| crystal | space group | system | functional | result | experiment |
|---|---|---|---|---|---|
| Bi<sub>2</sub>ILuO<sub>4</sub> | P4/mmm | - | PBE | D<sub>calc</sub> 8.71 g cm⁻³; energy above the convex hull of competing phases -18 meV/atom; cohesive energy (E<sub>coh</sub>) 4.75 eV/atom | - |
| CuOSeY | R-3m | - | an optimally tuned hybrid with spin-orbit coupling | theoretical band gap E<sub>g</sub> 2.2 eV | CuOSeY (phase not stated): optical gap 2.58 eV (diffuse reflection) |
| Mg2(OH)3Cl | Pm | - | r2SCAN+rVV10 | magnetic moment per atom 0.0 μB per atom | - |
| Ba<sub>2</sub>MoO<sub>6</sub>V | Fm-3m | - | r2SCAN | atomic volume 13 Å^3/atom | - |
| BrCl<sub>2</sub>La<sub>2</sub> | C2/m | start: r²SCAN | G₀W₀@r2SCAN | lowest direct r2SCAN+G0W0 bandgap 1.09 eV; difference between the direct and fundamental band gaps (G0W0 from r2SCAN) 0.17 eV | - |
| Cs2P4O11 | C2 | - | r2SCAN | magnetic moment per atom 0.0 μB per atom | - |
| INa<sub>2</sub>Ni<sub>2</sub>O<sub>4</sub> | C2/m | - | r2SCAN | D<sub>calc</sub> 4.42 g cm⁻³; energy above the convex hull of competing phases 44 meV/atom; cohesive energy (E<sub>coh</sub>) 3.94 eV/atom | - |
| AgCr<sub>2</sub>Te<sub>4</sub> | Fd-3m | - | PBE | magnetic moment per atom 0.8 μB per atom | - |
| MnO<sub>3</sub>Se | Pnma | - | r2SCAN+U+rVV10 | ΔE<sub>f</sub> -1.4 eV/atom | MnO3Se (amorphous): formation enthalpy -165.9 kcal/mol (298 K, solution calorimetry) |
| F<sub>6</sub>GaKTl<sub>2</sub> | R-3 | - | r2SCAN+rVV10 | theoretical band gap E<sub>g</sub> 4.9 eV | - |
| OSn | P2<sub>1</sub>/c | - | HSE06 | theoretical band gap E<sub>g</sub> 1.9 eV | OSn (P4/nmm): band gap 0.7 eV |
| Cl<sub>5</sub>Sb | C2/c | - | r2SCAN+D4 | atomic volume 30 Å^3/atom | Cl5Sb (P63/mmc): volume 32.43 Å³/atom (diffraction) |
| HKS | P2<sub>1</sub>/m | - | DD-RSH-CAM | theoretical band gap E<sub>g</sub> 6.3 eV | - |
| LaAgHgAs2 | P3m1 | - | r2SCAN+rVV10 | atomic volume 24 Å^3/atom | - |
| AuHg<sub>2</sub>Pd<sub>4</sub>Sn | P4/mmm | - | r2SCAN | shear modulus μ 29 GPa; Young's modulus E 82 GPa | - |
| Br<sub>2</sub>F<sub>2</sub>KV | P4/mmm | - | r2SCAN+U+rVV10 | magnetic moment per atom 0.0 μB per atom | - |
| La2FeReO8 | I-4 | - | r2SCAN+U | D<sub>calc</sub> 6.51 g cm⁻³ | - |
| Ca2Be2AsP3 | Pm | - | r2SCAN | shear modulus μ 51 GPa; Young's modulus E 123 GPa | - |
| Ni<sub>2</sub>O<sub>4</sub>Ti | Cmmm | - | r2SCAN | D<sub>calc</sub> 5.27 g cm⁻³; energy above the convex hull of competing phases 95 meV/atom; cohesive energy (E<sub>coh</sub>) 5.63 eV/atom | - |
| ScCrF5 | C2/c | - | r2SCAN+U+rVV10 | ΔE<sub>f</sub> -3.6 eV/atom | - |
| Li5Fe2O7 | Cc | - | r2SCAN+U | ΔE<sub>f</sub> -1.7 eV/atom | - |
| MgAu6Sb | P4/mmm | - | r2SCAN, from the elastic constants | longitudinal sound velocity v<sub>l</sub> (polycrystalline average) 2.98 km s⁻¹; S-wave velocity V<sub>S</sub> of the polycrystalline aggregate 0.83 km s⁻¹; θ<sub>D</sub> from the elastic constants C<sub>ij</sub> 99 K | - |
| CsKPd | Pnma | - | PBE | atomic volume 41 Å^3/atom | - |
| AlLiPt<sub>2</sub> | Fm-3m | - | PBE | D<sub>calc</sub> 12.94 g cm⁻³; energy above the convex hull of competing phases -111 meV/atom; cohesive energy (E<sub>coh</sub>) 4.97 eV/atom; N(E<sub>F</sub>) 0.52 per eV per atom | - |
| CdCl<sub>4</sub>LiTl | Cmc2<sub>1</sub> | - | r2SCAN | D<sub>calc</sub> 4.34 g cm⁻³; cohesive energy (E<sub>coh</sub>) 2.93 eV/atom | - |
| CsFeO<sub>2</sub> | P2<sub>1</sub>2<sub>1</sub>2<sub>1</sub> | - | r2SCAN | D<sub>calc</sub> 4.95 g cm⁻³; cohesive energy (E<sub>coh</sub>) 4.55 eV/atom | - |
| MgS<sub>2</sub> | R-3m | - | HSEsol | magnetic moment per atom 0.0 μB per atom | - |
| CrO<sub>4</sub>V | Cc | - | r2SCAN | atomic volume 10 Å^3/atom | CrO4V (Cmcm): volume 11.38 Å³/atom (diffraction) |
| CsF<sub>5</sub>Zn<sub>2</sub> | Cc | - | PBE | D<sub>calc</sub> 3.99 g cm⁻³; energy above the convex hull of competing phases 19 meV/atom; cohesive energy (E<sub>coh</sub>) 3.50 eV/atom | - |
| BiCaCs | Pnma | - | HSE06 | theoretical band gap E<sub>g</sub> 1.6 eV | - |
| BF3 | P63/m | - | r2SCAN+D4 | magnetic moment per atom 0.0 μB per atom | - |
| FHMgO<sub>4</sub>S | Cc | - | r2SCAN+rVV10 | theoretical smallest direct band-gap energy E<sub>g</sub>,dir 6.67 eV | - |